Simulation summary

Measurements on Li (Im-3m) find a shear modulus of 4.2 GPa (β (bcc, A2)), a Young's modulus of 11.7 GPa (bcc), a C11 of 13.5 GPa (bcc, 298 K), a C12 of 11.2 GPa (298 K, EBSD-coupled nanoindentation) and a C44 of 10.8 GPa (bcc, 78 K). We ran DFT (PBEsol) on Li [Im-3m] and found that its average DOS within approximately ±0.4 eV of the Fermi level is 0.491 states/eV per atom, its Voigt–Reuss–Hill shear modulus is 4.15 GPa, its Young's modulus (Voigt–Reuss–Hill average) is 11.34 GPa, its stiffness matrix element C11 is 14.80 GPa, its stiffness matrix element C12 is 13.54 GPa and its stiffness matrix element C44 is 11.02 GPa.

We ran DFT (PBE) on NaCl-type lanthanum monosulfide and found that its average DOS within approximately ±0.4 eV of the Fermi level is 0.481 states/eV per atom.

We ran DFT-LDA on B2 YZn [Pm-3m] (remark: doubtful: the average over energy may be far from the value at the Fermi level itself, and can even change the other way) and found that its average DOS within approximately ±0.4 eV of the Fermi level is 0.918 states/eV per atom.

When ZrHfC<sub>2</sub> [P4/nmm] (2 + 2 superlattice) is calculated with DFT (PBEsol), the average DOS within approximately ±0.4 eV of the Fermi level is 0.157 states/eV per atom.

We ran revPBE on PbMg<sub>3</sub>Se<sub>4</sub> [Pm-3m] and found that its average DOS within approximately ±0.4 eV of the Fermi level is 0.048 states/eV per atom.

Experiment gives Rh (Fm-3m) a shear modulus of 150 GPa (fcc, 293 K), a Young's modulus of 379 GPa (fcc), a C11 of 413 GPa (fcc, 300 K), a C12 of 193.5 GPa (single crystal, 300 K) and a C44 of 184.1 GPa (single crystal, 300 K). We ran DFT (PBEsol) on rhodium (Rh) and found that its average DOS within approximately ±0.4 eV of the Fermi level is 1.358 states/eV per atom, its Voigt–Reuss–Hill shear modulus is 179.8 GPa, its Young's modulus (Voigt–Reuss–Hill average) is 449.0 GPa, its stiffness matrix element C11 is 477.7 GPa, its stiffness matrix element C12 is 207.3 GPa and its stiffness matrix element C44 is 217.7 GPa.

We ran DFT (PBEsol) on NbTaC<sub>2</sub> [P4/nmm] (2 + 2 superlattice) and found that its average DOS within approximately ±0.4 eV of the Fermi level is 0.341 states/eV per atom, its Voigt–Reuss–Hill shear modulus is 218.0 GPa, its Young's modulus (Voigt–Reuss–Hill average) is 536.9 GPa, its Hill-averaged Poisson ratio is 0.231, its polycrystalline longitudinal sound velocity is 7.440 km s⁻¹ and its polycrystalline transverse sound velocity is 4.399 km s⁻¹.

As measured, HfN (Fm-3m) has a plasma energy of 8.01 eV (film, 295 K, Drude-Lorentz fit to published optical spectra). We ran r2SCAN meta-GGA on rock-salt HfN [Fm-3m] and found that its average DOS within approximately ±0.4 eV of the Fermi level is 0.294 states/eV per atom, its direction-averaged ω<sub>p</sub> is 9.344 eV and its ρ × λ (directional average) is 6.581 10⁻¹⁶ Ω m².

We ran DFT (PBE) on AgFe [P4/mmm] and found that its average DOS within approximately ±0.4 eV of the Fermi level is 0.881 states/eV per atom, its spin polarization near E<sub>F</sub> is -66.00 % and its largest atomic spin magnetic moment is 2.807 μ_B.

Experimentally, Ti0.75Nb0.25C (alloy, Fm-3m) has a Young's modulus of 497 GPa (nanoindentation). When NbTi<sub>3</sub>C<sub>4</sub> [Pm-3m] is calculated with DFT (PBEsol), the average DOS within approximately ±0.4 eV of the Fermi level is 0.248 states/eV per atom, the Voigt–Reuss–Hill shear modulus is 203.5 GPa, the Young's modulus (Voigt–Reuss–Hill average) is 492.7 GPa, the frequency of the highest optical mode at Γ in the computed cell is 634.1 cm-1, the Hill-averaged Poisson ratio is 0.211 and the polycrystalline longitudinal sound velocity is 9.790 km s⁻¹.

We ran WC on alpha-tin and found that its average DOS within approximately ±0.4 eV of the Fermi level is 0.083 states/eV per atom.

When palladium (Pd) is calculated with DFT (PBEsol) (remark: doubtful), the average DOS within approximately ±0.4 eV of the Fermi level is 1.627 states/eV per atom.